A neutral H interstitial in YbSi3 (I4/mmm) (64-atom cell) was studied in HSE, where its density of states within about 0.4 eV of the Fermi level equals 0.297 states/eV per atom.
A neutral As vacancy (site 6 of 6) in orthorhombic In$_6$GaPAs$_6$ (Imm2) (28-atom cell, from the pure elements) was studied in HSE (remark: doubtful: it includes the strain energy of another functional's geometry), where its formation energy equals 2.69 eV.
Within HSE, the (0001) surface of rhombohedral platinum telluride (Pt$_3$Te$_8$) (R-3) (10.8 Å film) is found to have a calculated band gap of 0.00 eV.
Ca substituting for Na in CsNa2H3 (Immm) (1 in 18) was studied in PET-OMat-S (machine-learned potential), where its substitution energy equals -0.54 eV.
The (110) surface of tetragonal V-Ni compound VNi (P4/nmm) (10.4 Å film) was studied in WC (remark: doubtful: it includes the strain energy of another functional's geometry), where its surface energy equals 2.74 J/m2.
Within GGA-PBEsol, orthorhombic sodium oxide (NaO$_3$) (Imm2) is found to have a volume of 12.7 Å³/atom. When it is measured, the volume is 13.33 Å³/atom (diffraction).
Within HSEsol, orthorhombic chromium manganese oxide (CrMnO$_4$) (Cmcm) (remark: not the ground state) is found to have a calculated widest gap near the Fermi level of 1.633 eV, a calculated gap between filled and empty levels of 1.633 eV and a largest spin moment on one atom of 4.281 μB.
Within DFT-LDA, Ba3Y4O9 (R3) is found to have a calculated widest gap near the Fermi level of 3.358 eV and a calculated gap between filled and empty levels of 3.358 eV. Experimentally, it has a band gap of 5.59 eV (powder, diffuse reflectance).